## GeHfO4 (space group P6_3mc, hexagonal)
LDA results
volume: 24.4 Å³/atom
experiment: GeHfO4 (I41/a): volume = 10.34 Å³/atom (diffraction)

## strontium nickel arsenide (SrNi5As3) (space group Cmcm, orthorhombic)
PBE results
magnetic moment: 0.00 μB/atom